DFT results

compound, space group, case, expt., method, remark, result
Zr3Al2, P4/mbm, at 10 GPa, Zr3Al2 (P42/mnm) at ambient pressure: density = 5.34 g/cm³ (X-ray density), DFT (r2SCAN), -, unit cell dimension a 7.507 Å; unit cell dimension c 3.367 Å; calculated density 5.734 g/cm3; average nearest-neighbor distance ⟨dNN⟩ 2.711 Å; average first-shell bond length around the Zr site 3.006 Å
Fe2Pt3Ni2, I4mm, -, -, DFT (PBEsol), -, computed band gap 0.00 eV
PtNi2Si4, R-3m, -, -, MACE-MPA-0 (machine-learned potential), -, heat of formation -0.49 eV atom⁻¹
BaSrRhH5, Imm2, -, -, hybrid DFT (HSE06), "doubtful: the k-points may have missed a band edge, or a crossing of bands", computed minimum direct energy gap 1.298 eV
InGa3P3Sb, P3m1, -, -, SOGGA, -, atomic volume 23.2 Å3/atom
Ta3Co7NiAl, P3m1, -, -, hybrid DFT (HSE06), -, net spin moment 1.23 μB per atom
Cu3LaAs2, P-3m1, -, -, DFT (PBEsol), -, heat of formation -0.55 eV atom⁻¹
RuGa2, Fddd, (001)-plane biaxial strain: +0.5%, "unstrained RuGa2 (Fddd): band gap = 0.36 eV (polycrystal, 95% dense, Arrhenius fit of resistivity above 500 K)", DFT (PBEsol), -, computed band gap 0.18 eV